Within HSE06@PBE, a sheet of HfO2 is found to have an ionization potential of 7.91 eV. willemite-II trisilicon tetranitride (under 1.5 GPa) was studied in DFT (PBE), where its enthalpy relative to the P31c structure equals 90.69 meV/atom. Within PBEsol+D3(BJ), NaAsSe2 (R-3m) is found to have a volume of 21.5 Å³ per atom. When NaAsSe2 (Pc) is measured, the volume is 25.47 Å³/atom (100 K, diffraction). ReMoS2Te2 (P3m1) (+0.8% biaxial strain in the (0001) plane) was studied in PBE+D3(BJ), where its lattice constant a equals 3.302 Å, its lattice constant c equals 12.77 Å, its density equals 8.284 g/cm³, its mean distance to the nearest neighbour equals 2.506 Å, its shortest distance from S to its first shell of neighbours equals 2.366 Å and its longest distance from S to its first shell of neighbours equals 2.414 Å. Cu5NiSn2 (Pmm2, #25) (ε_[001] = +1.2%, uniaxial) was studied in PET-OMat-S (machine-learned potential), where its energy relative to the unstrained cell equals 0.383 meV/atom and its uniaxial stress, positive in tension equals 0.728 GPa. Ga4N (Pm-3m, #221) was studied in DFT (PBE) (remark: without LO-TO splitting), where its top optical phonon equals 215 cm⁻¹. Within PW91, FePd (iron palladium) (P-6m2, #187) is found to have a density of states within about 0.2 eV of the Fermi level of 1.009 states/eV per atom, a mean Fermi velocity of 3.196 10⁵ m/s, a spin polarisation near the Fermi level of -72.92 % and a largest spin moment on one atom of 2.958 μB. Measurements on FePd (CuAu type, P4/mmm) find an ordered moment of 2.9 μB (for Fe, ordered state). Within DFT (r2SCAN), PdIn3 (P6_3/mmc, #194) is found to have an energy of formation of -0.17 eV per atom. Pb2HfZrO6 (P4/mmm, #123) (under 6 GPa) was studied in mBJ, where its computed smallest direct gap equals 3.582 eV. pseudobrookite iron(III) titanate was studied in PBE+U, where its net moment equals 0.00 μB per atom. CdCo5O6 (P3m1, #156) (under 8 GPa) was studied in vdW-DF-C09, where its density of states within about 0.4 eV of the Fermi level equals 0.997 states/eV per atom, its spin polarisation near the Fermi level equals -57.29 % and its largest spin moment on one atom equals 2.436 μB. Within SCAN, TaVTe8 (P422, #89) (biaxially strained by +3.6% in the (110) plane) is found to have a net moment of 0.11 μB per atom. Within DFT (r2SCAN), InBiS2 (P3m1, #156) is found to have a hole mass (harmonic mean over directions) of 0.588 m_e. Within DFT (PBE), SnO2 (P42/nmc) is found to have a computed smallest direct gap of 1.238 eV. Experiment gives SnO2 (P42/mnm) a band gap of 3.5 eV (n-type electrode). GeF2 (germanium(II) fluoride) (Pnma, #62) was studied in PBE+D3(BJ), where its longest distance from Ge to its first shell of neighbours equals 1.992 Å. Within PW91, ScCu2InO4 (P312, #149) is found to have a mean electron mass of 0.62 electron masses.